First-principles data

L10 NiFe (space group P4/mmm); DFT-PBEsol; lattice constant a: 2.473 Å; lattice constant c: 3.523 Å; density: 8.828 g/cm³; mean distance to the nearest neighbour: 2.473 Å; shortest distance between two atoms: 2.473 Å [expt.: a = 2.533, c = 3.582 Å (tetrataenite, tetraauricupride type, primitive tetragonal cell, Z=1); NiFe (tetrataenite, P4/mmm): density 8.28 g/cm³]
MnRuO3 (space group R3c); DFT-PBE; lattice constant a: 5.007 Å; lattice constant c: 14.28 Å; density: 6.553 g/cm³; mean distance to the nearest neighbour: 1.962 Å; mean distance from Mn to its 6 nearest neighbours: 2.027 Å
Pt2Al3 (space group P-3m1), Ge atom occupying an Al lattice site (Ge_Al) (11-fold site), 1/18 substitution; DFT-r2SCAN; lattice constant a: 4.211 Å; lattice constant c: 5.191 Å; mean distance from the doped site to its 11 nearest neighbours: 2.820 Å; change in volume per atom: 0.203 %
wurtzite GaSb, Te atom occupying a Sb lattice site (Te_Sb), x_Te = 5.56%; DFT-PBE; lattice constant a: 4.413 Å; lattice constant c: 7.196 Å; mean distance from the doped site to its 4 nearest neighbours: 2.798 Å; change in volume per atom: 1.117 %
Li2PNO2 (space group Cmc21); DFT-r2SCAN; lattice constant a: 9.017 Å; lattice constant b: 5.383 Å; lattice constant c: 4.699 Å [expt.: a = 9.069, b = 5.4, c = 4.686 Å (powder X-ray diffraction, on the paper's own axes)]
D0a NbNi3, Ta atom occupying a Nb lattice site (Ta_Nb), 1/8 substitution; DFT-PBEsol; lattice constant a: 4.194 Å; lattice constant b: 5.047 Å; lattice constant c: 4.497 Å; mean distance from the doped site to its 12 nearest neighbours: 2.574 Å; change in volume per atom: -0.009 %
MgIn2S4 (space group I41/amd), Sb atom occupying a S lattice site (Sb_S), 1/16 substitution; DFT-PBEsol; lattice constant a: 7.620 Å; lattice constant c: 10.97 Å; mean distance from the doped site to its 4 nearest neighbours: 2.828 Å; change in volume per atom: 2.375 %
LiBC5, (010) film, about 12 Å thick ({10-10} on the underlying hexagonal axes); DFT-PBE; lattice constant a: 3.848 Å; lattice constant b: 4.425 Å; mean distance to the nearest neighbour: 1.528 Å; height between the outermost atoms: 10.26 Å
WIrO4 (space group Cmmm); DFT (LDA); lattice constant a: 6.497 Å; lattice constant b: 6.639 Å; lattice constant c: 3.006 Å; density: 11.27 g/cm³; mean distance to the nearest neighbour: 1.959 Å; shortest distance between two atoms: 1.923 Å
LaAsTe (space group Pnma); DFT-r2SCAN; lattice constant a: 7.934 Å; lattice constant b: 4.199 Å; lattice constant c: 10.40 Å; density: 6.546 g/cm³; mean distance to the nearest neighbour: 3.008 Å; shortest distance between two atoms: 2.640 Å [expt.: a = 7.835, b = 4.172, c = 10.299 Å (153 K, diffraction, on the paper's own axes)]
Pt2GaSb (space group Pmn21); DFT-PBEsol; lattice constant a: 3.824 Å; lattice constant b: 6.007 Å; lattice constant c: 6.158 Å; density: 13.66 g/cm³; mean distance to the nearest neighbour: 2.583 Å; shortest distance between two atoms: 2.528 Å
AgHF2 (space group R-3m); DFT-PBEsol; lattice constant a: 3.716 Å; lattice constant c: 13.93 Å
wurtzite AlAs; DFT-PBE; lattice constant a: 4.045 Å; lattice constant c: 6.646 Å; density: 3.594 g/cm³; mean distance to the nearest neighbour: 2.479 Å; shortest distance between two atoms: 2.479 Å [expt.: AlAs (zincblende, F-43m): density 3.76 g/cm³]
ScB2N3 (space group C2/m); DFT-PBE; lattice constant a: 12.22 Å; lattice constant b: 2.608 Å; lattice constant c: 7.718 Å; density: 3.292 g/cm³; mean distance to the nearest neighbour: 1.583 Å; β of the conventional cell: 117.0 °
In5P3AsSb (space group R3m); DFT-PBE; lattice constant a: 4.337 Å; lattice constant c: 53.35 Å; density: 4.951 g/cm³; mean distance to the nearest neighbour: 2.624 Å; shortest distance between two atoms: 2.585 Å
Ga4SeS3 (space group P3m1); PBE+D3(BJ); lattice constant a: 3.652 Å; lattice constant c: 15.58 Å
La2Y2N3F3 (space group Pm), Sr atom occupying a La lattice site (Sr_La) (next to 4 F and 3 N), x_Sr = 25%; DFT-PBEsol; lattice constant a: 6.056 Å; lattice constant b: 3.729 Å; lattice constant c: 7.012 Å; mean distance from the doped site to its 7 nearest neighbours: 2.604 Å; change in volume per atom: 0.024 %
GeSiCSn (space group P3m1); DFT-PBE; lattice constant a: 3.748 Å; lattice constant c: 6.238 Å
rhombohedral GaF3; DFT-PBE; lattice constant a: 5.089 Å; lattice constant c: 13.38 Å; density: 4.207 g/cm³ [expt.: a = 5, c = 12.97 Å (VF3 type), density 4.47 g/cm³ (rhombohedral)]
WMoS4 (space group R3m), Cr substituting for Mo, 1 in 4; PBE+D3(BJ) (remark: doubtful); lattice constant a: 3.141 Å; lattice constant c: 35.99 Å; mean distance from the doped site to its 6 nearest neighbours: 2.321 Å; change in volume per atom: -1.084 %
BaGeF6 (space group R-3m), ε_biaxial = +1.6%, strain plane (0001); DFT-PBE; lattice constant a: 7.617 Å; lattice constant c: 7.164 Å [expt.: unstrained BaGeF6 (BaSiF6 type, R-3m): a = 7.3, c = 7.11 Å]
WMoCuAl5 (space group P4/mmm), Pt atom occupying a Cu lattice site (Pt_Cu), 1/4 substitution; DFT-PBE; lattice constant a: 3.806 Å; lattice constant c: 8.245 Å; mean distance from the doped site to its 12 nearest neighbours: 2.744 Å; change in volume per atom: 0.959 %
ZrPCl (space group P3m1), Se substituting for Cl, under +0.8% of biaxial strain in the (0001) plane, 1 in 9; PBE+D3(BJ); lattice constant a: 3.691 Å; lattice constant c: 5.824 Å; mean distance from the doped site to its 3 nearest neighbours: 2.724 Å; change in volume per atom: -1.280 %
HfPtSe4 (space group P-3m1), P atom occupying a Se lattice site (P_Se) (next to 3 Pt), 1/16 substitution; rev-vdW-DF2; lattice constant a: 3.734 Å; lattice constant c: 11.31 Å; mean distance from the doped site to its 3 nearest neighbours: 2.382 Å; change in volume per atom: -1.830 %